Compound & Symmetry & System & experiment & Functional & Remark & Volume [Å³ per atom] \\
\hline
Ru$_{4}$PtNi & No. 8 & Cm chemical order, 50% hetero-pairs & - & MACE-MPA-0 (machine-learned potential) & - & 13.7 \\
AlN & Fm-3m & -1% uniaxial strain along [110] & unstrained AlN (P63mc): volume 10.43 Å³/atom (diffraction) & SCAN+rVV10 & - & 8.1 \\
C$_{6}$H$_{9}$N$_{3}$S$_{2}$ & No. 4 & - & - & rVV10 & - & 11.6 \\
SnMo$_{3}$SSe$_{7}$ & No. 6 & - & - & GFN1-xTB (tight binding) & doubtful: it relaxed to a cell whose proportions differ from the given one's by over 8% & 20.0 \\
ordered SnS$_{1.2}$Te$_{0.8}$ & No. 156 & biaxial ε$_{∥}$ = +0.8%, (0001) plane & - & rev-vdW-DF2 & - & 26.4 \\
Ba4Pd & Pm-3m & - & - & DFT-HSE06 & - & 54.5 \\
PdMnO$_{2}$ & No. 166 & - & - & DFT-PBEsol & doubtful & 10.4 \\
CdRuNi$_{2}$C & No. 123 & - & - & r²SCAN+rVV10 & - & 11.9 \\
MgCu$_{2}$SiSe$_{4}$ & No. 31 & biaxial ε$_{∥}$ = +3%, (010) plane & unstrained MgCu2SiSe4 (Pmn21): volume 21.98 Å³/atom (293 K, diffraction) & DFT-r2SCAN & - & 22.7 \\
1T-VSe$_{2}$ & - & at a pressure of 1 GPa & - & r²SCAN+D3(BJ) & - & 19.8 \\
Sn$_{5}$PbSe$_{8}$ & No. 12 & - & - & rVV10 & - & 28.1 \\
In$_{2}$Ga$_{5}$Sb$_{7}$ & No. 160 & - & - & DFT-r2SCAN & - & 30.7 \\
Mg$_{6}$TiO$_{8}$ & No. 225 & - & - & TM & - & 10.0 \\
RbIrS$_{2}$ & No. 164 & - & - & DFT-r2SCAN & - & 21.5 \\
Ca3Zn2Ga & P-3m1 & +0.5% biaxial strain in the (10-10) plane & - & DFT-r2SCAN & - & 24.6 \\
K2NiF4-type Sr$_{2}$SnO$_{4}$ & No. 139 & at a pressure of 6 GPa & - & DFT-PBEsol & - & 14.2 \\